Simulation summary

zincblende CoN, at 12 GPa by MN12-L => DOS within ~0.2 eV of E_F 0.730 states/eV per atom, ⟨v_F⟩ 4.761 10⁵ m/s
Cu2Al3 (P-3m1, trigonal), +2% uniaxial deformation along [11-20] by TM => DOS within ~0.2 eV of E_F 0.247 states/eV per atom, E(ε) − E(0) 1.762 meV per atom, tension-positive uniaxial stress 2.515 GPa
ZrSiNbN3 (P3m1, trigonal) by HSE06 hybrid DFT => average volume per atom 9.9 Å³/atom
Pd2Si (P4/nmm) by optB86b-vdW => average volume per atom 14.7 Å³/atom [measured: Pd2Si (P-62m): volume 13.94 Å³/atom (diffraction)]
TiMoS3Se (P3m1, trigonal), +0.75% uniaxial deformation along [11-20] by rVV10 (remark: without LO-TO splitting) => highest phonon wavenumber at q = 0 (without LO–TO splitting) 395 1/cm
Cd5S2Se2Te (R3m, rhombohedral) by PET-OMat-S (machine-learned potential) => bulk modulus K 60 GPa
In2O3 (R-3), +0.75% shear strain between [11-20] and [1-100] by DFT (PBEsol) => frequency of the lowest Γ-point optical mode (negative values denote imaginary frequencies) 107.7 1/cm
ordered K1.25Li0.75O (P-43m, cubic) by r2SCAN meta-GGA => CBM effective mass 0.47 m_e
GaBiTe2 (R-3m, rhombohedral) by DFT-LDA => strong optical absorption onset E_onset at 10 μm⁻¹ 0.683 eV, power reflection coefficient at 589 nm 77.56 %, n at 589 nm 3.153, extinction coefficient at 589 nm 6.242, n at 193 nm 1.603, extinction coefficient at 193 nm 1.928
ordered Sn0.5Ge0.5 (Pmna, orthorhombic), +1% uniaxial deformation along [010] by r2SCAN meta-GGA => distance from Sn to its farthest first-shell neighbor 2.835 Å, average strain perpendicular to the loading direction -0.233 %
Be2SnGeP4 (I-4, tetragonal), (001)-plane biaxial strain: -0.5% by r2SCAN meta-GGA => frequency of the lowest Γ-point optical mode (negative values denote imaginary frequencies) 121.5 1/cm
TaTi3C4 (Pm-3m) by r2SCAN-L => DOS within ~0.2 eV of E_F 0.225 states/eV per atom